{"formula": "ZnHfN₂", "sg": "I4̄2d", "case": "neutral zinc-on-hafnium antisite defect, simulation box of 32 atoms", "xc": "SCAN0", "theoretical widest gap near the Fermi level [eV]": 2.251, "net spin moment of the cell [μB]": 2, "largest spin moment on one atom [μB]": 0.328}
{"formula": "kesterite-type CZGeS", "case": "substitutional sodium impurity at the zinc site, sublattice concentration 1/4", "xc": "r2SCAN meta-GGA", "theoretical widest gap near the Fermi level [eV]": 1.143, "theoretical gap between filled and empty levels [eV]": 0.000, "expt.": "undoped Cu2ZnGeS4 (I-4): band gap 2.11 eV (10 K, optical transmission)"}
{"formula": "GaAl₂N₃", "sg": "C2/m", "case": "substitutional phosphorus impurity at the nitrogen site (site 1 of 4), sublattice concentration 1/18", "xc": "r2SCAN+D3(BJ)-ATM", "theoretical widest gap near the Fermi level [eV]": 2.164, "theoretical gap between filled and empty levels [eV]": 2.164, "expt.": "GaAl2N3 (alloy, P63mc): band gap 4.87 eV (film, optical transmittance and reflectance)"}
{"formula": "Ga3Al3P5As", "sg": "P2", "case": "Sn substituting for Al (next to 1 As and 3 P), 1 in 6", "xc": "HSE06 hybrid DFT", "theoretical widest gap near the Fermi level [eV]": 1.980, "theoretical gap between filled and empty levels [eV]": 0.000}
{"formula": "Sn₅S₆Se₄", "sg": "Cm", "case": "substitutional phosphorus impurity at the selenium site (site 3 of 4), sublattice concentration 1/8", "xc": "HSE06+D3(BJ)", "remark": "doubtful", "theoretical widest gap near the Fermi level [eV]": 0.692, "net spin moment of the cell [μB]": 0.500, "largest spin moment on one atom [μB]": 0.148, "expt.": "undoped SnS1.2Se0.8 (alloy, P-3m1): band gap 1.71 eV (300 K, piezoreflectance)"}
{"formula": "BeZn3S2Se2", "sg": "Cmm2", "case": "neutral Be vacancy, 32-atom cell", "xc": "HSE06 hybrid DFT", "theoretical widest gap near the Fermi level [eV]": 3.114, "theoretical gap between filled and empty levels [eV]": 0.000}
{"formula": "Ba₃La₄O₉", "sg": "R3", "case": "substitutional bromine impurity at the oxygen site (site 3 of 3), sublattice concentration 1/18", "xc": "r2SCAN meta-GGA", "theoretical widest gap near the Fermi level [eV]": 3.147, "theoretical gap between filled and empty levels [eV]": 0.000}
{"formula": "TiV₃O₈", "sg": "Pm", "case": "neutral vacant vanadium site (site 1 of 3), simulation box of 24 atoms", "xc": "DFT-LDA", "theoretical widest gap near the Fermi level [eV]": 1.732, "theoretical gap between filled and empty levels [eV]": 0.000}
{"formula": "α-copper(II) orthovanadate", "sg": "P1̄", "case": "substitutional carbon impurity at the oxygen site (site 2 of 4), sublattice concentration 1/16", "xc": "HSE06 hybrid DFT", "remark": "doubtful", "theoretical widest gap near the Fermi level [eV]": 1.659, "expt.": "undoped Cu3V2O8 (P-1): band gap 2.18 eV (powder, diffuse reflectance)"}
{"formula": "TiGe₃O₈", "sg": "P2/m", "case": "neutral oxygen self-interstitial, simulation box of 48 atoms", "xc": "HSE06 hybrid DFT", "theoretical widest gap near the Fermi level [eV]": 3.192, "theoretical gap between filled and empty levels [eV]": 3.192}
{"formula": "zircon (ZrSiO₄)", "case": "substitutional carbon impurity at the silicon site, 25% C doping", "xc": "r2SCAN meta-GGA", "theoretical widest gap near the Fermi level [eV]": 4.706, "theoretical gap between filled and empty levels [eV]": 4.706, "expt.": "undoped ZrSiO4 (body-centred tetragonal, I41/amd): band gap 6.5 eV (approximate experimental value)"}
{"formula": "MnC₆N₆H₈O₂", "sg": "C2/m", "xc": "r2SCAN+rVV10", "theoretical widest gap near the Fermi level [eV]": 3.005, "theoretical gap between filled and empty levels [eV]": 3.005}
{"formula": "Ga7N2P2As3", "sg": "P1", "case": "S substituting for N (site 2 of 2), 1 in 4", "xc": "DFT-LDA", "theoretical widest gap near the Fermi level [eV]": 0.269, "theoretical gap between filled and empty levels [eV]": 0.000}
{"formula": "tetragonal barium tungsten oxide", "case": "substitutional selenium impurity at the oxygen site, 6.25% Se doping", "xc": "DD-RSH-CAM+SOC", "theoretical widest gap near the Fermi level [eV]": 5.683, "theoretical gap between filled and empty levels [eV]": 5.683}
{"formula": "CdO", "sg": "Pmmn", "case": "neutral Cd vacancy (site 2 of 2), 24-atom cell", "xc": "HSE06 hybrid DFT", "remark": "doubtful: a hybrid seldom loses a moment, so this one has probably kept a false state from its start", "theoretical widest gap near the Fermi level [eV]": 0.671, "theoretical gap between filled and empty levels [eV]": 0.244, "net spin moment of the cell [μB]": 0.000, "largest spin moment on one atom [μB]": 0.431, "expt.": "undoped CdO (rock-salt, Fm-3m): band gap 0.8 eV (298 K, indirect)"}
{"formula": "InSiTe₃", "sg": "P3̄1m", "xc": "optB88-vdW", "theoretical widest gap near the Fermi level [eV]": 0.378, "theoretical gap between filled and empty levels [eV]": 0.378}
{"formula": "Ga₄Al₂P₃As₃", "sg": "Pm", "case": "neutral aluminum-on-arsenic antisite defect (site 1 of 3), simulation box of 24 atoms", "xc": "DD-RSH-CAM", "theoretical widest gap near the Fermi level [eV]": 0.284, "theoretical gap between filled and empty levels [eV]": 0.000}
{"formula": "MgYCuP2", "sg": "P3m1", "xc": "r2SCAN+SOC", "theoretical widest gap near the Fermi level [eV]": 0.434, "theoretical gap between filled and empty levels [eV]": 0.434}
{"formula": "Cd₃Se₂Te", "sg": "I4̄m2", "case": "neutral vacant selenium site, simulation box of 30 atoms", "xc": "HSE06 hybrid DFT", "theoretical widest gap near the Fermi level [eV]": 1.765, "theoretical gap between filled and empty levels [eV]": 1.765}
{"formula": "karrooite (magnesium dititanate)", "sg": "Cmcm", "case": "substitutional tantalum impurity at the titanium site, sublattice concentration 1/12", "xc": "HSE06 hybrid DFT", "remark": "doubtful: a hybrid seldom loses a moment, so this one has probably kept a false state from its start", "theoretical widest gap near the Fermi level [eV]": 4.442, "theoretical gap between filled and empty levels [eV]": 0.000, "net spin moment of the cell [μB]": 0.000, "largest spin moment on one atom [μB]": 0.000, "expt.": "undoped MgTi2O5 (Cmcm): band gap 3.6 eV (298 K)"}
{"formula": "CdZnGeO₄", "sg": "Cmcm", "case": "substitutional mercury impurity at the cadmium site, sublattice concentration 1/4", "xc": "mBJ", "theoretical widest gap near the Fermi level [eV]": 2.833, "theoretical gap between filled and empty levels [eV]": 2.833}
{"formula": "CaSn₂S₅", "sg": "Pmmn", "case": "neutral tin self-interstitial, simulation box of 32 atoms", "xc": "RS-DDH", "theoretical widest gap near the Fermi level [eV]": 0.836, "theoretical gap between filled and empty levels [eV]": 0.836}
{"formula": "AgP₂VS₆", "case": "substitutional antimony impurity at the phosphorus site in a sheet, sublattice concentration 1/4", "xc": "N12-SX", "remark": "not the ground state", "theoretical widest gap near the Fermi level [eV]": 1.906, "theoretical gap between filled and empty levels [eV]": 1.906, "net spin moment of the cell [μB]": 4, "largest spin moment on one atom [μB]": 1.800}
{"formula": "Ca₃SiO", "sg": "Imma", "xc": "B3LYP", "theoretical widest gap near the Fermi level [eV]": 1.170, "theoretical gap between filled and empty levels [eV]": 1.170, "expt.": "band gap 0.87 eV (powder, diffuse reflectance)"}